Calculated properties

SCAN predicts that L10 NbIr (-1.5% uniaxial deformation along [100], cell otherwise fixed) has a DOS near EF (about ±0.2 eV) of 0.762 states/eV per atom and an avg. Fermi velocity vF of 6.461 10⁵ m/s. PBEsol+SOC predicts that TaNbMn [Imma, No. 74] has a DOS near EF (about ±0.2 eV) of 0.940 states/eV per atom, a largest atomic spin magnetic moment of 0.810 μ_B and a maximum absolute m_orb over all atomic sites of 0.026 μ_B. HSE predicts that Zr3PdCu2Al3 [P-62m, No. 189] has a DOS near EF (about ±0.2 eV) of 0.376 states/eV per atom, an isotropic shear modulus μ (Hill approximation) of 73.74 GPa, a VRH Young's modulus of 187.0 GPa, a C11 of 217.7 GPa, a C12 of 80.74 GPa and a C13 of 104.2 GPa. HSE predicts that SrNiAuCd [R3m, No. 160] has a DOS near EF (about ±0.2 eV) of 0.399 states/eV per atom and an avg. Fermi velocity vF of 7.147 10⁵ m/s. WC predicts that Cd2PbO4 [C2/m] has an effective mass of electrons of 0.81 m_0. In experiments on Cd2PbO4 (amorphous), the electron mass is 0.3 m_e. MS-B86bl gives VHfTaC3 [Imm2] a computed energy gap of 0.00 eV. mBJ gives GaAl3PSb3 [Pm, No. 6] (remark: doubtful) a reciprocal of the direction-averaged inverse hole effective mass of 0.352 m_0. HSE06+D3 predicts that SO2 (sulfurous anhydride) [Pmc2_1, No. 26] (remark: without LO-TO splitting) has a highest-frequency Γ mode without LO–TO splitting of 1262 cm^-1. In experiments on SO2 (Aea2), the highest zone-centre phonon is 1322 cm⁻¹ (infrared absorption).